Pb3SeTe2 (C2/c)
functional: DFT-LDA
calculated smallest direct gap: 0.506 eV

CdZn4S5 (Imm2), (100) facet, film thickness 5.8 Å
functional: HSEsol
calculated smallest direct gap: 3.258 eV
experiment: CdZn4S5 (alloy, F-43m): band gap = 3.25 eV (film, 190 nm, optical absorption)

hexagonal Be3N2, (10-10) facet, film thickness 9.8 Å
functional: HSE
calculated smallest direct gap: 4.062 eV
experiment: Be3N2 (Ia-3): band gap = 3.8 eV (film, ellipsometry)

K3VO4 (I-42m), (100) facet, film thickness 5.6 Å
functional: HSE
calculated smallest direct gap: 3.857 eV

GaAl3As3Sb (P3m1), (11-20) facet, film thickness 8.2 Å
functional: HSE
calculated smallest direct gap: 2.054 eV

SrMg2P2 (P-3m1), (11-20) facet, film thickness 8.6 Å
functional: HSE12s
calculated smallest direct gap: 2.190 eV

Sr2CdSb2 (Cmc2_1), (100) facet, film thickness 9.5 Å
functional: HISS
calculated smallest direct gap: 1.180 eV

CsNaHgF6 (P312), (11-20) surface, 11.8 Å film
functional: r²SCAN
calculated smallest direct gap: 0.160 eV

GeSiO4 (Cmmm), (010) facet, film thickness 15.3 Å
functional: DFT-LDA
calculated smallest direct gap: 2.495 eV

RbSnCl3 (P21/m), (100) surface, 11.0 Å film
functional: GGA-PBEsol
calculated smallest direct gap: 3.226 eV

Sn2Ge2S3Se5 (Pm), sheet, 1 layer
functional: DFT-LDA
calculated smallest direct gap: 0.426 eV

CdHg2Zn2Se5 (Imm2), (100) facet, film thickness 8.3 Å
functional: HSE
calculated smallest direct gap: 1.660 eV